Simulation summary

| Crystal | Space group | Case | experiment | Method | Remark | Result |
|---|---|---|---|---|---|---|
| Be4TeSe3 | P-43m | - | - | PBEsol | - | density 4.574 g/cm3; average nearest-neighbor distance 2.263 Å; lattice parameter along the a axis 5.259 Å; average distance between Te and its 4 nearest neighbours 2.370 Å; average distance between Se and its 4 nearest neighbours 2.248 Å |
| magnesium aluminate spinel | - | at a pressure of 4.5 GPa | - | HSE06@PBE | - | computed energy band gap 7.30 eV |
| zinc-blende cadmium sulfide | F-43m | +3% (001) biaxial strain | unstrained CdS (P63mc): static permittivity 9.02 (300 K, for shear acoustic mode) | PBEsol | doubtful | total (electronic + ionic) dielectric constant 10.2 |
| cesium auride (CsAu) | Pm-3m | -2.4% [001] uniaxial strain | - | MACE-MPA-0 (machine-learned potential) | - | total energy per atom referenced to zero strain 1.232 meV per atom; uniaxial normal stress (compression negative) -0.394 GPa |
| antifluorite potassium sulfide | - | - | - | PBEsol | - | bulk elastic modulus 20 GPa |
| AlB2N2P | I-4m2 | - | - | AM05 | - | harmonic mean of the directional hole effective masses 0.367 m_0 |
| kotulskite (palladium monotelluride) | P63/mmc | -1.2% [0001] uniaxial strain | unstrained PdTe (P63/mmc): volume 21.17 Å³/atom (diffraction) | PBEsol | - | mean atomic volume 20.9 Å^3/atom |
| PtCu3 | Pm-3m | at 4.5 GPa | - | PET-OMAD-S (machine-learned potential) | without LO-TO splitting | highest phonon wavenumber at q = 0 (without LO–TO splitting) 247 cm⁻¹ |
| ZnCdS2 | P-4m2 | - | - | PBEsol | - | Debye temperature derived from elastic moduli 274.8 K |
| K4H3F | Pm-3m | - | - | PBEsol | - | average ε∞ 2.621; direction-averaged n(0) 1.619; birefringence n∥ − n⊥ relative to the optic axis 0.000 |
| LiHF2 | R-3m | - | - | PBEsol | - | mean atomic volume 8.4 Å^3/atom |
| SrB2SnO6 | R-3 | on the lattice of CaB2SnO6 | - | HSE06@PBE | - | computed energy band gap 6.32 eV |
| 2H-zinc sulfide | - | -0.5% [0001] uniaxial strain | unstrained ZnS (wurtzite 2H, P63mc): density 4.09 g/cm³ (X-ray density); unstrained ZnS (wurtzite, P63mc): a = 3.811, c = 6.234 Å (artificial material, X-ray diffraction) | PBEsol | - | lattice parameter along the a axis 3.783 Å; unit-cell edge length c 6.171 Å; density 4.231 g/cm3; average nearest-neighbor distance 2.316 Å; shortest Zn–neighbor distance in the first coordination shell 2.316 Å; distance from Zn to its farthest first-shell neighbor 2.316 Å |
| zinc telluride (ZnTe) | - | +3% (001) biaxial strain | unstrained ZnTe (F-43m): band gap 2.26 eV (bulk) | GW (G0W0 from PBE) | - | computed min. direct gap 1.972 eV |
| Al3RhCo2 | P-3m1 | - | - | PET-OMAD-S (machine-learned potential) | - | mean atomic volume 11.9 Å^3/atom |
| Pt2Mo5Ta | P-4m2 | - | - | r²SCAN+rVV10 | doubtful: it includes the strain energy of another functional's geometry | formation energy from the elements -0.18 eV atom⁻¹ |